Crystal & Symmetry & Case & measured & Method & Remark & Result \\
\hline
Cs4OCl2 & I4/mmm & - & - & WC & - & computed direct band gap 0.775 eV \\
NaCl-type cadmium sulfide & - & -0.5% uniaxial strain along [110] & unstrained CdS (P63mc): band gap 2.4 eV (295 K) & sX-LDA & - & computed direct band gap 2.228 eV \\
tetragonal K$_2$CaTa$_2$O$_7$ & I4/mmm & - & - & HSE06 & - & computed direct band gap 4.049 eV \\
CdHg2ZnTe4 & P-4m2 & +2% biaxial strain in the (110) plane, other dimensions held & - & HSE06 & - & computed direct band gap 0.577 eV; strain energy E$_s$ 7.276 meV atom⁻¹; average in-plane normal stress (+ tensile, − compressive) 1.656 GPa \\
orthorhombic In$_3$Al$_2$P$_5$ & Imm2 & - & In3Al2P5 (alloy, P63mc): band gap 2.23 eV (nanostructure, 300 K, photoluminescence) & sX-LDA & - & computed direct band gap 1.741 eV \\
Cd2Hg3S3Se2 & Imm2 & +2.4% biaxial strain in the (001) plane & - & r2SCAN+D3(BJ) & - & computed direct band gap 0.168 eV \\
hexagonal RbIBr$_2$ (rubidium dibromoiodide) & P6$_3$/mmc & on the lattice of KIBr2 & - & HSE06 & - & computed direct band gap 3.038 eV \\
YWN3 & R3c & -2% uniaxial strain along [11-20] & - & TPSS & - & computed direct band gap 1.705 eV \\
Sb3AlN3P & P3m1 & - & - & SCAN+rVV10 & doubtful: the gap is so narrow that the bands may be crossed or inverted & computed direct band gap 0.673 eV \\
cubic Ba$_2$AgAs & Fm$\bar{3}$m & on the lattice of Sr2AgAs & - & HSE03 & - & computed direct band gap 0.597 eV \\
Sr2CdO3 & Imm2 & +0.8% biaxial strain in the (001) plane & - & HSE06 & - & computed direct band gap 3.173 eV; strain energy E$_s$ 1.233 meV atom⁻¹; average in-plane normal stress (+ tensile, − compressive) 1.516 GPa \\
double perovskite barium indium tantalate & - & - & - & DD-r2SCANH & - & computed direct band gap 6.896 eV \\